Simulation summary

crystal & space group & case & method & remark & volume [Å^3/atom] & experiment \\
\hline
trigonal SnMo$_{2}$S$_{3}$Se$_{3}$ & P3m1 & - & rev-vdW-DF2 & - & 20.6 & - \\
Al5GaInP7 & R3m, No. 160 & (0001) in-plane biaxial strain of +2% & GFN1-xTB (tight binding) & - & 22.9 & - \\
trigonal Li$_{2}$SnSTe$_{2}$ & P3m1 & - & LDA & - & 22.3 & - \\
beta-O & - & - & r2SCAN+D3(BJ) & - & 17.4 & - \\
rhombohedral ordered In$_{0.2}$Ga$_{0.8}$P$_{0.2}$As$_{0.8}$ & R3m & pressure: 2 GPa & HSE06 & - & 22.8 & - \\
tetragonal Co$_{2}$NiSn & P4/mmm & - & MACE-MPA-0 (machine-learned potential) & doubtful: it relaxed to a cell whose proportions differ from the given one's by over 8% & 12.9 & - \\
tetragonal Hf$_{3}$Cu & P4/mmm & - & SevenNet-0 (machine-learned potential) & - & 19.8 & - \\
tetragonal BaMg$_{2}$Au$_{2}$ & I4/mmm & - & SCAN & - & 24.6 & - \\
C15 ZrCo2 & Fd-3m & - & HSE06 & - & 13.2 & volume = 13.89 Å³/atom (diffraction) \\
monoclinic InNbO$_{4}$ & - & +2% (001) biaxial strain & PET-MAD-S 1.6 (machine-learned potential) & - & 12.3 & unstrained InNbO4 (P2/c): volume = 11.96 Å³/atom (diffraction) \\
rhombohedral Bi$_{2}$Sn$_{3}$Sb$_{6}$ & R3m & pressure: 0.5 GPa & PBEsol & - & 29.5 & - \\
CoMn3 & P4/nmm & - & PET-OMat-S (machine-learned potential) & - & 10.7 & - \\
tetragonal RhPd$_{8}$ & I4/mmm & +0.75% (001) biaxial strain & PBEsol & - & 14.5 & - \\
monoclinic Ni$_{6}$Ga$_{2}$In & C2/m & - & r²SCAN & - & 12.2 & - \\
PbMgSn2Se4 & Cmmm & - & MACE-MPA-0 (machine-learned potential) & - & 26.6 & - \\
orthorhombic Ir$_{7}$Pt & Fmm2 & uniaxially strained by +3% along [001] & PBEsol & - & 14.5 & - \\
rhombohedral Mn$_{7}$Co & R$\bar{3}$m & - & PBEsol & - & 10.8 & - \\
InCdTiCl6 & P312 & - & r²SCAN & - & 28.8 & - \\
HfRuGa2 & Cmcm & - & r²SCAN & - & 16.2 & - \\
monoclinic C$_{6}$H$_{5}$NO$_{3}$ & P2$_{1}$/m & pressure: 1 GPa & PET-OMAD-S+D3(BJ) (machine-learned potential) & - & 8.9 & C6H5NO3 (P21/m) at ambient pressure: volume = 9.91 Å³/atom (125 K, diffraction) \\
triclinic Zr$_{3}$SnSe$_{6}$Te$_{2}$ & P1 & pressure: 3 GPa & rev-vdW-DF2 & - & 25.6 & - \\
cubic MnRh$_{2}$S$_{4}$ & Fd$\bar{3}$m & - & vdW-DF2 & - & 19.3 & - \\
FeCu2Ga & Fm-3m & at 6 GPa & PBEsol & - & 11.7 & - \\
monoclinic K$_{3}$Ag$_{2}$AuAs$_{2}$ & P2/c & - & PET-OMat-S (machine-learned potential) & - & 28.9 & - \\